Computed values

Calculations on YAsO4 [P21/c, monoclinic] with r2SCAN yield a share of the positive part of the expansion at 300 K that modes with a negative Grüneisen parameter cancel, by r2SCAN of 2 % and a mean linear thermal expansion at 300 K in the full quasi-harmonic approximation by r2SCAN of 7.0 10⁻⁶/K.
With r2SCAN, we obtain for Sc3Fe [Cmcm, orthorhombic] a net magnetic moment of 0.0 μB/atom.
Calculations on CoMn2O3 [P42/mmc, tetragonal] (temperature: 300) with r²SCAN+U yield a share of the heat-carrying phonons' scattering that is by four-phonon collisions at 300 K by the Boltzmann equation in r2SCAN+U of 23.1 % and a free path beyond which half of the heat is carried at 300 K by the Boltzmann equation in r2SCAN+U of 31.9 nm.
Calculations on Li2HfWN4 [Pmn21, orthorhombic] with r2SCAN yield a shear modulus of 50.7 GPa and a Young's modulus of 131 GPa.
Calculations on SrSn2P2 [R-3m, rhombohedral] with r²SCAN+rVV10 yield a shear modulus of 38 GPa and a Young's modulus of 91 GPa.
With r2SCAN, we obtain for Sm2LuSi6N11 [P4bm, tetragonal] a formation energy of -1.5 eV/atom.
With r2SCAN, we obtain for Ta2V3Si (11-22) [P63/mmc, hexagonal] a surface energy of 2.7 J/m2.
Calculations on Ba2TaO4 [I4/mmm] with r2SCAN yield a density of 7.70 g/cm³, a cohesive energy of 6.39 eV/atom and a states at Fermi level of 0.29 per eV per atom.
Calculations on BiScTe3 [C2/c, monoclinic] with r²SCAN+D4 yield a shear modulus of 18 GPa and a Young's modulus of 44 GPa.
Calculations on Ba2BiCdO6 [I4/m, tetragonal] with r2SCAN yield a formation energy of -1.8 eV/atom.
Calculations on CaPd3O6 (001) [Cmmm, orthorhombic] with r2SCAN (remark: may be polar) yield a surface energy of 1.5 J/m2.
Experiment gives InN (P63mc) a thermal conductivity of 120 W/(m K) (295 K). Experiment gives InN (wurtzite, P63mc) a thermal conductivity of 1 W/(cm K) (300 K). With Boltzmann equation in PET-MAD, on a structure that the potential relaxed and DFT didn't, we obtain for InN [P42/mnm] (temperature: 300) a share of the lattice thermal conductivity that is tunnelling between modes at 300 K by the Boltzmann equation in a learned potential of 0.11 %, a share of the heat-carrying phonons' scattering that is by four-phonon collisions at 300 K by the Boltzmann equation in a learned potential of 6.5 %, a free path beyond which half of the heat is carried at 300 K by the Boltzmann equation in a learned potential of 271.3 nm, a lattice thermal conductivity along a at 300 K by the Boltzmann equation in a learned potential of 55.96 W/(m K), a lattice thermal conductivity along b at 300 K by the Boltzmann equation in a learned potential of 55.96 W/(m K) and a lattice thermal conductivity along c at 300 K by the Boltzmann equation in a learned potential of 74.45 W/(m K).
Calculations on CaScAsF2 [P63mc, hexagonal] with r2SCAN yield a density of 3.86 g/cm³, an energy above competing phases of 238 meV/atom and a cohesive energy of 5.09 eV/atom.
Calculations on ScTi3Mo3 [R-3, rhombohedral] with r2SCAN yield a volume of 17 Å³/atom.
With r²SCAN+rVV10, we obtain for NaGe3N4 [Aea2, orthorhombic] a bulk modulus of 146 GPa.
With r²SCAN+rVV10, we obtain for HgGa4As4Te [P1] a formation energy of -0.3 eV/atom.